{"compound": "monoclinic Ho₂Cr₂C₃", "space_group": "No. 12", "method": "r2SCAN", "incompressibility [GPa]": 160}
{"compound": "rhombohedral NaBi₂FeO₆ (11-23)", "space_group": "No. 146", "method": "r²SCAN+U", "surface energy per unit area [J m⁻²]": 0.7}
{"compound": "AuPS4", "space_group": "P-1", "method": "HSE06", "calculated band gap [eV]": 1.8}
{"compound": "CaF2-type cobalt disilicide", "system": "spin-orbit: if heavy", "method": "r2SCAN", "logarithmic average phonon frequency ω_log in r2SCAN, including any spin-orbit correction [meV]": 27.4, "r2SCAN London penetration depth λL in the clean limit, including any SOC correction [nm]": 36, "ξ_clean (r²SCAN, incl. spin-orbit coupling correction, if any) [nm]": 1999, "λ × mean-squared phonon energy from r2SCAN (SOC correction included, if any) [meV²]": 438}
{"compound": "Hg3ZrS2Cl6", "space_group": "P21/c", "method": "r²SCAN+rVV10", "net spin moment [μB/atom]": 0.0}
{"compound": "monoclinic CuCdMn₂O₆", "space_group": "No. 12", "method": "r²SCAN+U", "heat of formation [eV/atom]": -1.5}
{"compound": "hexagonal NaPt₂Se₃", "space_group": "No. 186", "method": "r2SCAN", "density ρ [g/cm³]": 7.84, "formation energy with respect to competing phases [meV per atom]": -30, "cohesive energy of the solid [eV/atom]": 4.02}
{"compound": "monoclinic Cu₂CoSiO₅", "space_group": "No. 12", "method": "HSE06", "remark": "with a line 88% as strong at 890 cm⁻¹", "frequency of the most intense IR-active phonon with the HSE06 hybrid functional [cm-1]": 934}
{"compound": "Zr3SnO8", "space_group": "I-42m", "method": "HSE06", "calculated band gap [eV]": 5.6}
{"compound": "tetragonal Mn₂Co₅SiB₂ (110)", "space_group": "No. 127", "method": "r2SCAN", "surface energy per unit area [J m⁻²]": 2.5}
{"compound": "orthorhombic RbAg₂AsS₄ (031)", "space_group": "No. 23", "method": "r2SCAN", "surface energy per unit area [J m⁻²]": 0.2}
{"compound": "Sc5SbSe4", "space_group": "Immm", "method": "r²SCAN+rVV10", "photon-energy span of the hyperbolic band [eV]": 0.00, "CIELAB chroma C*ab": 6, "CIE L*": 54.7, "a* value": 5, "color coordinate b*": -3, "smallest principal value of ħω_p [eV]": 4.03}
{"compound": "defect chalcopyrite zinc gallium telluride", "space_group": "No. 82", "method": "DD-RSH-CAM with spin-orbit coupling", "calculated band gap [eV]": 1.8, "lab value": "band gap 1.35 eV (defect chalcopyrite, 298 K, structure uncertain)"}
{"compound": "orthorhombic HfMoMn", "space_group": "No. 74", "method": "r²SCAN+DMFT at 600 K with a fixed double counting", "remark": "with mostly assumed scattering", "paramagnetic DMFT electronic thermal conductivity at 600 K [W/m-K]": 26.1}
{"compound": "hexagonal CeGa₂", "space_group": "No. 191", "method": "r2SCAN", "heat of formation [eV/atom]": -0.7, "lab value": "formation enthalpy -213.3 kJ/mol, or -0.7369 eV/atom (high-temperature direct synthesis calorimetry)"}
{"compound": "tetragonal Ti₄MoTe₄", "space_group": "No. 87", "method": "r²SCAN+rVV10", "net spin moment [μB/atom]": 0.0}
{"compound": "monoclinic Ti₈C₃N₄", "space_group": "No. 12", "method": "r²SCAN+rVV10, from the optical spectrum", "intraband plasma frequency [eV]": 3.72}
{"compound": "CaAl2Si2-type BaMg₂As₂", "space_group": "No. 164", "method": "r²SCAN+rVV10", "calculated band gap [eV]": 1.4}
{"compound": "monoclinic strontium selenate", "space_group": "No. 14", "method": "Boltzmann equation in the hybrid HSE06", "proportion of κ_lat carried by interband phonon tunnelling at 300 K in HSE06 [%]": 26.84, "ratio of largest to smallest principal lattice thermal conductivity at 300 K from the phonon Boltzmann equation at the HSE06 level": 1.22, "phonon thermal conductivity κph in the direction where it is lowest, from the Boltzmann equation with HSE06 at 300 K [W/m-K]": 1.19, "average frequency-normalised phonon broadening at 300 K at the HSE06 level [%]": 3.8, "average κL at 300 K (HSE06, BTE) [W/m-K]": 1.32}
{"compound": "orthorhombic Ca₂ZnP₂", "space_group": "No. 36", "method": "strained cells' levels (r²SCAN, without spin-orbit coupling)", "electron deformation potential [eV]": 3.6}
{"compound": "GaGeS3", "space_group": "P-31m", "method": "HISS", "band gap calculated with HISS [eV]": 2.34, "calculated HISS minimum direct gap minus fundamental gap [eV]": 0.69}
{"compound": "monoclinic Cd₃Te₂S (101)", "space_group": "No. 9", "method": "r2SCAN", "surface energy per unit area [J m⁻²]": 0.3}
{"compound": "rhombohedral CdZnTeSe", "space_group": "No. 160", "method": "r²SCAN+rVV10", "density ρ [g/cm³]": 5.65, "formation energy with respect to competing phases [meV per atom]": 32, "cohesive energy of the solid [eV/atom]": 2.70}
{"compound": "orthorhombic Ba₂PdO₃", "space_group": "No. 71", "method": "r²SCAN+rVV10", "density ρ [g/cm³]": 6.88, "formation energy with respect to competing phases [meV per atom]": -67, "cohesive energy of the solid [eV/atom]": 5.16}